DFT results

When rock-salt yttrium monoarsenide is calculated with DFT (PBE), the density of states within about 0.2 eV of the Fermi level is 0.111 states/eV per atom, the shear modulus (Hill average) is 51.31 GPa, the Young's modulus (Hill average) is 125.9 GPa, the elastic constant C11 is 180.5 GPa, the elastic constant C12 is 25.12 GPa and the elastic constant C44 is 38.64 GPa.
We ran revTPSS on 1T-platinum ditelluride and found that its density of states within about 0.2 eV of the Fermi level is 0.405 states/eV per atom and its mean Fermi velocity is 5.557 10⁵ m/s.
We ran DFT (PBE) on hexagonal Be (beryllium) [P63/mmc, no. 194] (under 4.5 GPa pressure) and found that its density of states within about 0.2 eV of the Fermi level is 0.058 states/eV per atom.
We ran DFT (PBEsol) on tetragonal MoSiC2 [P-4m2, no. 115] and found that its density of states within about 0.2 eV of the Fermi level is 0.540 states/eV per atom.
We ran DFT (r2SCAN) on rock-salt scandium monoarsenide [Fm-3m, no. 225] and found that its density of states within about 0.2 eV of the Fermi level is 0.108 states/eV per atom, its shear modulus (Hill average) is 61.77 GPa, its Young's modulus (Hill average) is 151.5 GPa, its elastic constant C11 is 205.4 GPa, its elastic constant C12 is 35.50 GPa and its elastic constant C44 is 49.79 GPa.
When tetragonal K2CuBr4 [P4/mmm, no. 123] is calculated with DFT-LDA (remark: doubtful), the density of states within about 0.2 eV of the Fermi level is 0.365 states/eV per atom.
When rock-salt hafnium mononitride [Fm-3m, no. 225] is calculated with DFT (r2SCAN), the density of states within about 0.2 eV of the Fermi level is 0.296 states/eV per atom and the mean Fermi velocity is 11.13 10⁵ m/s.
We ran DFT (PBE) on Zr2HfN3 [P-3m1] (on the lattice of Zr2TiN3) and found that its density of states within about 0.2 eV of the Fermi level is 0.292 states/eV per atom.
We ran LDA (VWN) on hexagonal LaS (lanthanum monosulphide) [P63/mmc, no. 194] (remark: doubtful) and found that its density of states within about 0.2 eV of the Fermi level is 0.714 states/eV per atom.
When hcp titanium (under 5 GPa pressure) is calculated with DFT-LDA, the density of states within about 0.2 eV of the Fermi level is 1.014 states/eV per atom and the mean Fermi velocity is 2.666 10⁵ m/s.
We ran RPBE on tetragonal HfZrTiN3 [I4mm, no. 107] and found that its density of states within about 0.2 eV of the Fermi level is 0.345 states/eV per atom.
When tetragonal HfMoTi2N4 [I-4m2, no. 119] (in the HfZrTi2N4 lattice) is calculated with DFT (PBEsol), the density of states within about 0.2 eV of the Fermi level is 0.599 states/eV per atom.
We ran DFT (r2SCAN) on tetragonal SnSb (tin antimonide) [I4mm, no. 107] and found that its density of states within about 0.2 eV of the Fermi level is 0.302 states/eV per atom, its mean Fermi velocity is 13.16 10⁵ m/s, its Drude plasma energy (mean over directions) is 6.856 eV, its Drude plasma energy (in the basal plane) is 8.209 eV, its Drude plasma energy (along c) is 2.501 eV and its resistivity times mean free path, ρλ (mean over directions) is 14.56 10⁻¹⁶ Ω m².
We ran DFT (PBE) on L12 AuCu3 [Pm-3m] and found that its density of states within about 0.2 eV of the Fermi level is 0.299 states/eV per atom.
We ran r2SCAN+D3(BJ) on Ru2GeSi [Fm-3m] and found that its density of states within about 0.2 eV of the Fermi level is 0.140 states/eV per atom, its Drude plasma energy (mean over directions) is 6.215 eV and its resistivity times mean free path, ρλ (mean over directions) is 14.98 10⁻¹⁶ Ω m².
We ran DFT (PBEsol) on RuCu2Al [F-43m] (remark: doubtful) and found that its density of states within about 0.2 eV of the Fermi level is 0.365 states/eV per atom.
We ran DFT (r2SCAN) on face-centered cubic palladium (+3.38% shear deformation between [110] and [001]) and found that its density of states within about 0.2 eV of the Fermi level is 2.005 states/eV per atom, its mean Fermi velocity is 2.976 10⁵ m/s, its Drude plasma energy (mean over directions) is 7.369 eV, its resistivity times mean free path, ρλ (mean over directions) is 4.441 10⁻¹⁶ Ω m², its energy relative to the unstrained cell is 3.089 meV/atom and its shear stress is 2.132 GPa. In the lab, unstrained Pd (Fm-3m) shows a plasma energy of 6.5 eV (crystalline, Drude range up to 0.16 eV, damping 0.16 eV, optical).
We ran DFT (r2SCAN) on rock-salt tantalum monocarbide (under 12 GPa pressure) and found that its density of states within about 0.2 eV of the Fermi level is 0.292 states/eV per atom, its mean Fermi velocity is 10.26 10⁵ m/s, its Drude plasma energy (mean over directions) is 8.630 eV and its resistivity times mean free path, ρλ (mean over directions) is 6.851 10⁻¹⁶ Ω m². Measurements on TaC (Fm-3m) at ambient pressure find a plasma energy of 7.9 eV (fit to optical phase data).
When hexagonal ZrHfC2 [P-6m2, no. 187] (in the ZrWC2 lattice) is calculated with DFT-LDA, the density of states within about 0.2 eV of the Fermi level is 0.169 states/eV per atom and the mean Fermi velocity is 5.034 10⁵ m/s.
When AuCu3-type ScIn3 [Pm-3m, no. 221] is calculated with LDA (VWN), the density of states within about 0.2 eV of the Fermi level is 0.490 states/eV per atom.
When tetragonal Ge2SiC [P-4m2, no. 115] is calculated with DFT (r2SCAN), the density of states within about 0.2 eV of the Fermi level is 0.042 states/eV per atom.
We ran DFT (PBEsol) on hexagonal PtTe [P-6m2, no. 187] and found that its density of states within about 0.2 eV of the Fermi level is 0.587 states/eV per atom, its mean Fermi velocity is 5.220 10⁵ m/s, its Drude plasma energy (mean over directions) is 5.227 eV, its Drude plasma energy (in the basal plane) is 4.070 eV, its Drude plasma energy (along c) is 6.989 eV and its resistivity times mean free path, ρλ (mean over directions) is 11.56 10⁻¹⁶ Ω m².
When tetragonal AuTa [P4/mmm, no. 123] is calculated with DFT-LDA, the density of states within about 0.2 eV of the Fermi level is 0.686 states/eV per atom and the mean Fermi velocity is 6.187 10⁵ m/s.
We ran DFT (r2SCAN) on δ′-niobium mononitride (under biaxial strain of +2% in the (0001) plane, other dimensions fixed) and found that its density of states within about 0.2 eV of the Fermi level is 0.194 states/eV per atom, its mean Fermi velocity is 4.512 10⁵ m/s, its Drude plasma energy (mean over directions) is 3.152 eV, its Drude plasma energy (in the basal plane) is 2.940 eV, its Drude plasma energy (along c) is 3.539 eV and its resistivity times mean free path, ρλ (mean over directions) is 23.91 10⁻¹⁶ Ω m². In the lab, NbN (Fm-3m) shows a plasma energy of 7.17 eV (film, 295 K, Drude-Lorentz fit to published optical spectra), a plasma energy of 9.15 eV (film, Drude-Lorentz fit to a published dielectric function) and a plasma energy of 10.6 eV (film, ellipsometry).
We ran DFT (r2SCAN) on tetragonal TiRhNiAl [P4mm, no. 99] and found that its density of states within about 0.2 eV of the Fermi level is 0.739 states/eV per atom, its mean Fermi velocity is 3.313 10⁵ m/s, its Drude plasma energy (mean over directions) is 4.372 eV, its Drude plasma energy (in the basal plane) is 3.681 eV, its Drude plasma energy (along c) is 5.501 eV and its resistivity times mean free path, ρλ (mean over directions) is 9.993 10⁻¹⁶ Ω m².
When Sc3BTl [Pm-3m] is calculated with DFT (PBEsol), the density of states within about 0.2 eV of the Fermi level is 1.023 states/eV per atom, the shear modulus (Hill average) is 57.54 GPa, the Young's modulus (Hill average) is 139.9 GPa, the elastic constant C11 is 171.0 GPa, the elastic constant C12 is 37.31 GPa and the elastic constant C44 is 52.06 GPa.
When tetragonal YRu2Si2 [I4/mmm, no. 139] is calculated with DFT-LDA, the density of states within about 0.2 eV of the Fermi level is 0.510 states/eV per atom.
We ran DFT (PBE) on trigonal Cu2Al3 [P-3m1, no. 164] and found that its density of states within about 0.2 eV of the Fermi level is 0.245 states/eV per atom.
We ran DFT (PBEsol) on Heusler ScCu2Ga [Fm-3m, no. 225] and found that its density of states within about 0.2 eV of the Fermi level is 0.336 states/eV per atom, its mean Fermi velocity is 6.147 10⁵ m/s, its shear modulus (Hill average) is 43.33 GPa, its Young's modulus (Hill average) is 116.0 GPa, its elastic constant C11 is 151.4 GPa and its elastic constant C12 is 104.1 GPa.
We ran DFT (r2SCAN) on B2 RuGa and found that its density of states within about 0.2 eV of the Fermi level is 0.851 states/eV per atom, its mean Fermi velocity is 4.974 10⁵ m/s, its shear modulus (Hill average) is 104.4 GPa, its Young's modulus (Hill average) is 271.5 GPa, its elastic constant C11 is 334.2 GPa and its elastic constant C12 is 172.2 GPa.
We ran vdW-DF-cx on cubic Hf3TiN4 [Pm-3m, no. 221] and found that its density of states within about 0.2 eV of the Fermi level is 0.367 states/eV per atom.
When Cr3Si-type trimolybdenum silicide is calculated with DFT-LDA (remark: doubtful), the density of states within about 0.2 eV of the Fermi level is 0.398 states/eV per atom.